Simulation summary

Calculations on HfN (Fm-3m) (on the lattice of NbN) with r²SCAN yield a mean distance to the nearest neighbour of 2.205 Å and a mean distance from the Hf site to its 6 nearest neighbours of 2.205 Å.

Calculations on Co2CSe (Pmn21) with GGA-PBE yield a density of states within about 0.2 eV of the Fermi level of 0.693 states/eV per atom.

Experimentally, In0.5Ga1.5O3 (alloy, monoclinic beta-Ga2O3 type (dominant), C2/m) has a band gap of 4.55 eV (film). Calculations on InGa3O6 (Cm) with PBE+D3(BJ) yield a calculated smallest direct gap of 1.323 eV.

In experiments on AlSb (F-43m), the smallest direct gap is 2.22 eV (single crystal, 300 K, p-type, electroreflectance). With PBE+D3, we obtain for aluminum antimonide (AlSb) a calculated smallest direct gap of 1.401 eV.

With HSE, we obtain for In2ScGaO6 (P-6m2) a calculated smallest direct gap of 3.673 eV.

Calculations on AlFe3H (Pm-3m) (spin polarisation off) with SCAN (remark: doubtful: it includes the strain energy of another functional's geometry) yield an energy relative to the ferromagnetic start of 720.9 meV per Fe atom.

With r²SCAN, we obtain for SnGe3 (P3m1) a density of states within about 0.2 eV of the Fermi level of 0.050 states/eV per atom.

Calculations on a sheet of HfTaSe2Te2 with GGA-PBEsol yield a lattice constant a of 3.652 Å, a lattice constant b of 6.327 Å, a mean distance to the nearest neighbour of 2.668 Å and a height between the outermost atoms of 3.443 Å.

Calculations on AlGa3N4 (P-43m) (ε_biax = -1% in the (001) plane) with GGA-PBEsol yield a volume of 11.0 Å³/atom.

With SevenNet-l3i5+D3(BJ) (machine-learned potential), we obtain for LuScO2Br2 (P4mm) (-2.4% biaxial strain in the (001) plane) a volume of 18.2 Å³/atom.

With SevenNet-l3i5 (machine-learned potential), we obtain for TaHfCSi (R3m) a shear modulus (Hill average) of 78.49 GPa, a Young's modulus (Hill average) of 204.4 GPa, an elastic constant C11 of 265.0 GPa, an elastic constant C12 of 96.63 GPa, an elastic constant C13 of 140.8 GPa and an elastic constant C33 of 270.1 GPa.

Experimentally, LiBO2 (P21/c) has an optical gap of 7.56 eV (vacuum-UV transmission cutoff). Calculations on lithium metaborate (LiBO2) (I-42d) with GW (G0W0@PBE) yield a calculated smallest direct gap of 9.984 eV.